crystal & symmetry & system & theory & result & experiment \\
\hline
ilmenite-type nickel(II) titanate & - & - & PBEsol+U & magnetic moment per atom 0.40 μB per atom & saturation moment per atom 0.446 μB (in a saturating field, 1.5 K, pulsed-field magnetisation) \\
tetragonal PtCu$_{2}$ & #139 & (001) surface, 19.6 Å film & LDA & E$_{vac}$ − E$_{F}$ 4.80 eV & - \\
ScTaO4 & C2/c & La substituting for Sc, 1 in 4 & PBE & energy of substitution 0.15 eV & - \\
B1 lithium chloride & - & (001) surface, 15.4 Å film & PET-OMAD-S+D3(BJ) (machine-learned potential) & surface energy 0.40 J/m2 & - \\